Simulation summary

Crystal  Symmetry  Functional  Remark  Result  experiment
Li4Ti3S8  R-3m, no. 166  HSE06 hybrid DFT  -  calculated least direct gap 0.83 eV  -
Sr3NiO4  I4/mmm, no. 139  HSE06 hybrid DFT  -  calculated least direct gap 4.38 eV; calculated band gap with spin-orbit coupling 4.08 eV  -
bismuth orthotantalate (BiTaO4)  C2/c, no. 15  HSE06 hybrid DFT  -  calculated least direct gap 4.20 eV  BiTaO4 (P-1): band gap 3.06 eV (powder, UV-vis diffuse reflectance)
SrBi2Ta2O9  I4/mmm  HSE06 hybrid DFT  -  calculated least direct gap 4.12 eV  SrBi2Ta2O9 (Cmc21): band gap 3.94 eV (photoconductivity)
BiSbAs2  Pmc21, no. 26  HSE06 hybrid DFT  -  calculated least direct gap 0.47 eV  -
TiOS  P213, no. 198  HSE06 hybrid DFT  -  calculated least direct gap 2.86 eV  -
6H-GaP  P63mc  HSE06 hybrid DFT  -  calculated least direct gap 2.38 eV; calculated band gap with spin-orbit coupling 2.20 eV  GaP (phase not stated): band gap 2.25 eV (298 K, from conductivity slope or optical absorption edge, not stated which); GaP (zincblende, F-43m): smallest direct gap 2.78 eV (300 K)
Ba3LaAlSiO8  Pc  HSE06 hybrid DFT  -  calculated least direct gap 6.00 eV; calculated band gap with spin-orbit coupling 5.95 eV  -
Tm(OH)2Cl  Pnma, no. 62  HSE06 hybrid DFT  4f levels left out  calculated least direct gap 6.31 eV  -
ordered Na0.5Li0.5Sb  P21/c, no. 14  HSE06 hybrid DFT  -  calculated least direct gap 0.90 eV  -
GaGe2Si4As  I-4  HSE06 hybrid DFT  -  calculated least direct gap 0.88 eV  -
CaO2  I4/mmm  HSE06 hybrid DFT  -  calculated least direct gap 5.04 eV  -